Within HSE03, CdHgS2 (R3m) is found to have a calculated band gap of 0.96 eV.

Rh3LiNa2O6 (C2/m) was studied in HSE06@PBE, where its calculated band gap equals 3.08 eV.

Experiment gives CaTe (Fm-3m) an optical gap of 4.1 eV. Within HSEsol, rock-salt CaTe (Fm-3m) is found to have a calculated band gap of 2.18 eV.

ZnPbS2 (P-4m2) (on the lattice of CdZnS2) was studied in DFT-HSE06, where its calculated band gap equals 0.78 eV.

In the lab, unstrained AlSb (zincblende, F-43m) shows a band gap of 1.58 eV (300 K). Within DFT-PBEsol, AlSb (F-43m) (+1.5% uniaxial strain along [110]) is found to have a calculated band gap of 1.02 eV.

In the lab, Rb (Im-3m) at ambient pressure shows a band gap of 0 eV (a metal, no gap). Rb (Im-3m) (at 4.5 GPa) was studied in DFT-PBEsol, where its calculated band gap equals 0.00 eV.

ordered Si0.5Sn0.5 (P-6m2) was studied in HSE06@PBE (remark: doubtful: the step to a band edge, which was taken from another method's bands, may not hold here), where its calculated band gap equals 0.56 eV.

Within GLLB-SC, ordered Mg0.5Cd0.5Te (P3m1) is found to have a calculated band gap of 2.39 eV.

L12 SnPd3 (Pm-3m) was studied in DFT-r2SCAN, where its calculated band gap equals 0.00 eV.

When Ga2Au (CaF2 type, Fm-3m) at ambient pressure is measured, the band gap is 0 eV (a metal, no gap). Within DFT-PBE, Ga2Au (Fm-3m) (at 10 GPa) is found to have a calculated band gap of 0.00 eV.

Within MS2, rock-salt ZrC (Fm-3m) is found to have a calculated band gap of 0.00 eV.

Experimentally, unstrained In (I4/mmm) has a band gap of 0 eV (a metal, no gap). Within AM05, In (I4/mmm) (+0.5% biaxial strain in the (001) plane) is found to have a calculated band gap of 0.00 eV.